DFT results

Crystal; Symmetry; Case; measured; Functional; Remark; Result
monoclinic Mg₂Ge₂Sb₃P; C2; -; -; r2SCAN-L; doubtful: it includes the strain energy of another functional's geometry; ΔEf -0.18 eV per atom
orthorhombic PdTl₂F₃Br; Amm2; +6.75% [001]/[100] shear strain; -; vdW-DF-cx; doubtful; orientationally averaged effective hole mass (harmonic average) 2.345 mₑ
tetragonal FeYB; P4/nmm; +1% (001) biaxial strain; -; DFT-PBEsol; -; volume 15.7 Å^3/atom
rhombohedral Ta₂SrBa₂O₈; R-3m; -; -; hybrid DFT (HSE06); -; theoretical band gap 5.91 eV
calcite-type FeBO3; R-3c; +1% uniaxial strain along [0001]; -; DFT (r2SCAN); -; mean transverse strain ε_trans -0.205 %
B2 CoGa; Pm-3m; at 15 GPa; CoGa (Pm-3m) at ambient pressure: volume = 11.92 Å³/atom (diffraction); DFT (LDA); -; volume 10.5 Å^3/atom
Al2CS; I-42d; -; -; hybrid DFT (HSE06); -; theoretical band gap 2.53 eV
SbSnPS6; R3; -; -; DFT (r2SCAN); -; volume 21.8 Å^3/atom
Pu3Ga; P4mm; -; -; HSE12s; -; total magnetic moment per atom 0.00 Bohr magnetons per atom
monoclinic PdPt₂IrSi₄; Pm; -; -; PET-OMAD-S (machine-learned potential); -; lowest zone-center optical phonon frequency (negative if imaginary) 53.32 1/cm
PbZn2O3; Immm; -; -; SevenNet-l3i5 (machine-learned potential); -; "VRH shear modulus G 38.45 GPa; polycrystalline Young's modulus (Hill) 104.2 GPa; Poisson's ratio from the Hill-averaged bulk and shear moduli 0.355; longitudinal sound speed in the polycrystalline material 4.596 km s⁻¹; transverse acoustic velocity vT in polycrystalline form 2.179 km s⁻¹; elastic-constant Debye temperature TD 308.9 K"
Hf3Ru3GeSi2; P-62m; -; -; DFT-PBEsol; -; volume 15.6 Å^3/atom
trigonal CrNb₂Ta₃C₆; P3m1; uniaxially strained by -4.5% along [1-100], zero transverse strain; -; DFT-PBEsol; -; theoretical band gap 0.00 eV
monoclinic Bi₄SrBaO₈; Cm; -; -; rev-vdW-DF2; -; theoretical min. direct gap 2.534 eV
triclinic C₂₀H₈I₂Mn₂O₈S₂; P-1; -; -; rVV10; -; lowest zone-center optical phonon frequency (negative if imaginary) 38.93 1/cm
tetragonal TiCu₂BeSe₄; I-42m; -; -; DFT-PBEsol; -; conduction-band effective mass 1.68 mₑ